Calculated properties

silver chromium disulfide (R3m), FM ordering by GGA-PBEsol => highest spin magnetic moment among all atomic sites 2.831 Bohr magnetons [observed: AgCrS2 (R3m): ordered moment = 2.66 μB (for Cr, 1.5 K, neutron powder diffraction)]
La$_{2}$FeAlO$_{6}$ (Fm$\bar{3}$m), under 7.5 GPa by vdW-DF2 => highest spin magnetic moment among all atomic sites 3.896 Bohr magnetons